[optB88-vdW] ScAu₅ (space group P-62m, hexagonal) (remark: doubtful: the average over energy may be far from the value at the Fermi level itself, and can even change the other way): density of states within about 0.2 eV of the Fermi level = 0.518 states/eV per atom
[r2SCAN] LiPdP (space group F-43m, cubic): density of states within about 0.2 eV of the Fermi level = 0.507 states/eV per atom, mean Fermi velocity = 7.431 10⁵ m/s, Drude plasma energy (mean over directions) = 7.248 eV, resistivity times mean free path, ρλ (mean over directions) = 7.344 10⁻¹⁶ Ω m²
[LDA] VHfS₃Se (space group P3m1, trigonal): density of states within about 0.2 eV of the Fermi level = 0.301 states/eV per atom, spin polarisation near the Fermi level = 80.90 %, largest spin moment on one atom = 1.102 μB
[PBEsol] Zn2AuCu (space group P4/mmm): density of states within about 0.2 eV of the Fermi level = 0.244 states/eV per atom, mean Fermi velocity = 12.19 10⁵ m/s, Drude plasma energy (mean over directions) = 8.837 eV, Drude plasma energy (in the basal plane) = 8.935 eV, Drude plasma energy (along c) = 8.638 eV, resistivity times mean free path, ρλ (mean over directions) = 8.312 10⁻¹⁶ Ω m²
[r2SCAN] MoWB (space group Cmcm, orthorhombic): density of states within about 0.2 eV of the Fermi level = 0.384 states/eV per atom, resistivity times mean free path, ρλ (mean over directions) = 10.60 10⁻¹⁶ Ω m²
[optB88-vdW] NbTaW₄ (space group Cmmm, orthorhombic): density of states within about 0.2 eV of the Fermi level = 0.398 states/eV per atom
[PBEsol] Ta₃W₂V (space group P4/mmm, tetragonal): density of states within about 0.2 eV of the Fermi level = 1.013 states/eV per atom, shear modulus (Hill average) = 67.63 GPa, Young's modulus (Hill average) = 185.3 GPa, elastic constant C11 = 352.3 GPa, elastic constant C12 = 172.9 GPa, elastic constant C13 = 184.8 GPa
[HSE06] NbPd₂ (space group Immm, orthorhombic), at 2 GPa: density of states within about 0.2 eV of the Fermi level = 0.479 states/eV per atom, mean Fermi velocity = 6.836 10⁵ m/s
[HSE06] RuW₃CN₃ (space group P-6m2, hexagonal): density of states within about 0.2 eV of the Fermi level = 0.397 states/eV per atom
[PBEsol+SOC] Sc₃AgIn₂ (space group P4/mmm, tetragonal): density of states within about 0.2 eV of the Fermi level = 0.864 states/eV per atom
[LDA] ZrNi₄Cu (space group F-43m, cubic): density of states within about 0.2 eV of the Fermi level = 0.590 states/eV per atom
[r2SCAN] SrMg₂InAl (space group I4mm, tetragonal): density of states within about 0.2 eV of the Fermi level = 0.515 states/eV per atom, Drude plasma energy (mean over directions) = 4.847 eV, Drude plasma energy (in the basal plane) = 4.788 eV, Drude plasma energy (along c) = 4.964 eV, resistivity times mean free path, ρλ (mean over directions) = 15.03 10⁻¹⁶ Ω m², resistivity times mean free path, ρλ (in the basal plane) = 15.38 10⁻¹⁶ Ω m²
[r2SCAN] PtCu (space group Pmmn, orthorhombic), fixed PtPd cell: density of states within about 0.2 eV of the Fermi level = 0.911 states/eV per atom, mean Fermi velocity = 3.454 10⁵ m/s
[N12] EuCoGe₃ (space group I4mm, tetragonal): density of states within about 0.2 eV of the Fermi level = 0.709 states/eV per atom, spin polarisation near the Fermi level = 52.66 %, largest spin moment on one atom = 6.513 μB
[r²SCAN+rVV10] Pt₃Se₄Te₂ (space group P3m1, trigonal): density of states within about 0.2 eV of the Fermi level = 0.288 states/eV per atom
[HSE06] CeCuGe (space group P6₃/mmc, hexagonal), -1.6% (0001) biaxial strain: density of states within about 0.2 eV of the Fermi level = 0.180 states/eV per atom, spin polarisation near the Fermi level = 49.38 %, largest spin moment on one atom = 0.997 μB, energy relative to the unstrained cell = 6.834 meV/atom, mean in-plane stress, positive in tension = -3.213 GPa; vs experiment: unstrained CeCuGe (P63/mmc): ordered moment 1.11 μB (for Ce, 1.5 K, neutron powder diffraction)
[r2SCAN] Lu₂AuCuGe₂ (space group P3m1, trigonal): density of states within about 0.2 eV of the Fermi level = 0.141 states/eV per atom, Drude plasma energy (mean over directions) = 1.634 eV, Drude plasma energy (in the basal plane) = 1.847 eV, resistivity times mean free path, ρλ (mean over directions) = 94.98 10⁻¹⁶ Ω m², resistivity times mean free path, ρλ (in the basal plane) = 76.41 10⁻¹⁶ Ω m²
[HSE06] NiAuIn (space group Imma, orthorhombic), +1% axial strain in the [010] direction: density of states within about 0.2 eV of the Fermi level = 0.327 states/eV per atom, energy relative to the unstrained cell = 0.399 meV/atom, uniaxial stress, positive in tension = 0.735 GPa
[LDA] ZrTiSi (space group I4/mmm, tetragonal), +2.4% (001) biaxial strain, out-of-plane dimension fixed: density of states within about 0.2 eV of the Fermi level = 0.965 states/eV per atom, energy relative to the unstrained cell = 19.76 meV/atom, mean in-plane stress, positive in tension = 7.457 GPa
[r²SCAN+SOC] La2PdCuZn4 (space group Amm2): density of states within about 0.2 eV of the Fermi level = 0.412 states/eV per atom
[r²SCAN+D3(BJ)] Cd₂InN (space group P6₃/mmc, hexagonal): density of states within about 0.2 eV of the Fermi level = 0.416 states/eV per atom
[MS2] TiNbGeC (space group P-6m2, hexagonal): density of states within about 0.2 eV of the Fermi level = 0.559 states/eV per atom
[r²SCAN+SOC] Li₂CrO₂ (space group P-3m1, trigonal) (remark: not the ground state): density of states within about 0.2 eV of the Fermi level = 0.186 states/eV per atom, largest spin moment on one atom = 2.888 μB, largest orbital moment on one atom, in size = 0.026 μB
[vdW-DF-cx] BaMg2AuZn (space group I4mm): density of states within about 0.2 eV of the Fermi level = 0.673 states/eV per atom
[LAK] TaRh2B4 (space group Immm): density of states within about 0.2 eV of the Fermi level = 0.203 states/eV per atom
[PBEsol] CuCo₂Al₃ (space group P4/mmm, tetragonal): density of states within about 0.2 eV of the Fermi level = 0.411 states/eV per atom, shear modulus (Hill average) = 100.3 GPa, Young's modulus (Hill average) = 251.3 GPa, elastic constant C11 = 275.9 GPa, elastic constant C12 = 117.8 GPa, elastic constant C13 = 128.1 GPa
[r²SCAN+rVV10] Rb2PdAuF6 (space group Fm-3m) (remark: doubtful: a missing or small moment may come from starting with too little spin, or none): density of states within about 0.2 eV of the Fermi level = 0.308 states/eV per atom
[AM05] La₃YO (space group Pm-3m, cubic), at 0.5 GPa: density of states within about 0.2 eV of the Fermi level = 0.836 states/eV per atom
[MS0] rock-salt zirconium monoxide (space group Fm-3m, cubic): density of states within about 0.2 eV of the Fermi level = 0.457 states/eV per atom, mean Fermi velocity = 7.761 10⁵ m/s
[SCAN] SrAg₅ (space group F-43m, cubic), fixed LaAg₅ cell: density of states within about 0.2 eV of the Fermi level = 0.464 states/eV per atom
[HSE06] Hf₂Ge (space group I4/mcm, tetragonal), +1% strain along [110], no Poisson relaxation: density of states within about 0.2 eV of the Fermi level = 0.340 states/eV per atom, energy relative to the unstrained cell = 1.441 meV/atom, uniaxial stress, positive in tension = 2.487 GPa
[r2SCAN] WRuCoNi (space group Pmmm, orthorhombic), +2% (001) biaxial strain: density of states within about 0.2 eV of the Fermi level = 0.662 states/eV per atom, mean Fermi velocity = 3.546 10⁵ m/s, spin polarisation near the Fermi level = 24.15 %, largest spin moment on one atom = 1.333 μB, energy relative to the unstrained cell = 12.68 meV/atom, mean in-plane stress, positive in tension = 7.684 GPa